DFT results

LDA predicts that MgHfZn2 (Fm-3m) has a volume of 16.2 Å³ per atom.
r2SCAN gives LuScCu2O2Te2 (P4mm) a formation energy of -1.89 eV per atom.
r2SCAN gives rhombohedral MoZn2 (R-3m, no. 166) (constrained to the MoPd2 lattice) a resistivity times mean free path, ρλ (in the basal plane) of 8.987 10⁻¹⁶ Ω m² and a resistivity times mean free path, ρλ (along c) of 18.14 10⁻¹⁶ Ω m².
HSE06 gives monoclinic K4SiCN4 (C2/m, no. 12) a shear modulus (Hill average) of 9.81 GPa, a Young's modulus (Hill average) of 26.19 GPa, a highest zone-centre vibration of the computed cell of 1987 cm⁻¹, a Poisson's ratio (Hill average) of 0.335, a longitudinal speed of sound in a polycrystal of 4.393 km/s and a transverse speed of sound in a polycrystal of 2.186 km/s.
HSE06 gives trigonal Ni2Ga2Pb (P-3m1, no. 164) a volume of 16.1 Å³ per atom.
HSE06+D3(BJ) predicts that orthorhombic IF5 (Cmc21, no. 36) has a calculated smallest direct gap of 6.661 eV.
LDA gives tetragonal Mg4LaGa3 (P4/mmm, no. 123) a density of states within about 0.2 eV of the Fermi level of 0.367 states/eV per atom.
r2SCAN predicts that HfMoSi2C4 (P3m1) (+2% biaxial strain in the (0001) plane) (remark: without LO-TO splitting) has a highest zone-center phonon frequency of 882 cm⁻¹.
In experiments on unstrained SrAl4O7 (C2/c), the refractive index is 1.614 (at 589 nm, least principal value). r2SCAN gives monoclinic SrAl4O7 (C2/c, no. 15) (+2% (001) biaxial strain) a lowest optical phonon at the zone centre (negative if imaginary) of 98.47 cm⁻¹, a mean electronic relative permittivity of 2.646 and a long-wavelength refractive index (mean over directions) of 1.627.
LDA gives cubic Ba2RhVO6 (Fm-3m, no. 225) (remark: doubtful) a mean electron effective mass of 0.32 electron masses.
PET-MAD-S 1.6 (machine-learned potential) gives hexagonal MgSc2B6 (P6/mmm, no. 191) a volume of 9.9 Å³ per atom.
HSE03 predicts that ω-Ta (P6/mmm) has a density of states within about 0.2 eV of the Fermi level of 0.867 states/eV per atom and a mean Fermi velocity of 4.999 10⁵ m/s.
When NiC2N2S2 (C2/m) is measured, the volume is 15.96 Å³/atom (2 K, diffraction). r²SCAN+rVV10 predicts that monoclinic NiC2N2S2 (C2/m, no. 12) has a volume of 15.6 Å³ per atom.
HSE06 gives triclinic HfZrTaNb5S12 (P1, no. 1) a highest zone-centre vibration of the computed cell of 430.3 cm⁻¹ and an energy of mixing from Zr2TaNb5S12 and Hf2TaNb5S12 in the P1 structure of 0.078 meV/atom.
LDA gives Mn5Fe3N2 (I4/mmm) (remark: doubtful: it includes the strain energy of another functional's geometry) a formation energy of -0.10 eV per atom.
PBEsol gives In4PAsSb2 (Pmm2) a formation energy of -0.10 eV per atom.
r2SCAN predicts that monoclinic HgZn3S4 (Cm, no. 8) (pressure: 1 GPa) has a volume of 20.8 Å³ per atom.
HSE06 gives rhombohedral Ga3AlPAs3 (R3m, no. 160) (+1.2% (11-20) biaxial strain) a calculated smallest direct gap of 1.607 eV, an energy relative to the unstrained cell of 3.332 meV/atom and a mean in-plane stress, positive in tension of 1.965 GPa.
vdW-DF-cx predicts that tetragonal HfZr2Al (P4/mmm, no. 123) (remark: doubtful: it includes the strain energy of another functional's geometry) has a formation energy of -0.29 eV per atom.
optB86b-vdW predicts that monoclinic HfAg (P21/m, no. 11) (remark: doubtful: it includes the strain energy of another functional's geometry) has a formation energy of 0.05 eV per atom.
r²SCAN+D3(BJ)+SOC gives trigonal SnPt2Se6 (P-3m1, no. 164) (+1% (0001) biaxial strain) a volume of 22.9 Å³ per atom.
SevenNet-0 (machine-learned potential) gives TiCo4Ga (F-43m) a lowest optical phonon at the zone centre (negative if imaginary) of 39.20 cm⁻¹.
Measurements on Cd0.5Zn0.5S0.5Se0.5 (wurtzite, P63mc) find a band gap of 2.45 eV (film, 300 K, optical transmission). SCAN0 predicts that trigonal CdZnSSe (P3m1, no. 156) (-2.4% (0001) biaxial strain) has a calculated band gap of 3.07 eV.
PBEsol predicts that Pt3Al (Pm-3m) (-1.2% biaxial strain in the (001) plane) (remark: without LO-TO splitting) has a highest zone-center phonon frequency of 232 cm⁻¹.
r2SCAN gives monoclinic AuAg3In2 (Pm, no. 6) a resistivity at 300 K of 12.2 μΩ cm.
LDA predicts that monoclinic CsAuO2 (C2/m, no. 12) has a calculated band gap of 0.99 eV.
PBEsol+D3(BJ) gives orthorhombic BaSr3O4 (Cmmm, no. 65) a volume of 17.3 Å³ per atom.
PET-OMAD-S (machine-learned potential) predicts that monoclinic Y6Ge3Se2S (C2/m, no. 12) has a formation energy of -1.50 eV per atom.
optB88-vdW gives Pd4InGaAl4 (C2/m) (at 9 GPa) a density of states within about 0.2 eV of the Fermi level of 0.242 states/eV per atom.
CAM-B3LYP predicts that tetragonal Bi3O4Cl (P4/mmm, no. 123) has a calculated smallest direct gap of 5.321 eV.
LDA predicts that HgInSbSe (R3m) (on the lattice of HgInAsSe) has a density of states within about 0.2 eV of the Fermi level of 0.041 states/eV per atom.
PBEsol gives rhombohedral BaMgPd2 (R-3m, no. 166) a bulk modulus of 43 GPa.